With r2SCAN+rVV10, we obtain for K2NaGdCl6 (space group I4/m) a formation energy of -2.43 eV/atom.

Calculations on LaSc(BO3)2 (space group C2) with r2SCAN yield a density of 4.27 g/cm³, an energy above competing phases of 49 meV/atom and a cohesive energy of 7.00 eV/atom.

With r2SCAN+U+rVV10, we obtain for CdMnWI7 (space group C2) a lead of parallel spins over the best other order of -83 meV per magnetic atom.

With r2SCAN, we obtain for Cu3S2 (space group P-1) a net magnetic moment of 0.00 μB/atom.

With HSE06, we obtain for BaCoMnOS2 (space group P2_1/m) a computed band gap of 3.10 eV.

Calculations on U2O3Cl4 (space group C2/m) with r2SCAN+rVV10 yield a computed least direct gap of 1.09 eV.

Calculations on Cs2LiYSb2 (space group P4_2/nmc) with r2SCAN yield a net magnetic moment of 0.00 μB/atom.

Calculations on rock-salt LuTe (space group Fm-3m) with r2SCAN yield a volume of 27.3 Å³/atom. In the lab, it shows a volume of 26.48 Å³/atom (diffraction).

With r2SCAN, we obtain for Ni4Rh5H3 (space group Immm) a formation energy of 0.06 eV/atom.

Calculations on LiMnP (space group P4/nmm) with r2SCAN linear response, mean field yield a mean-field Néel temperature by linear response of 1434 K.

Calculations on Hf2MoRe3 (space group Ama2) with r2SCAN yield a computed band gap of 0.00 eV.

With HSE06, we obtain for cubic BiF3 a computed band gap of 5.91 eV.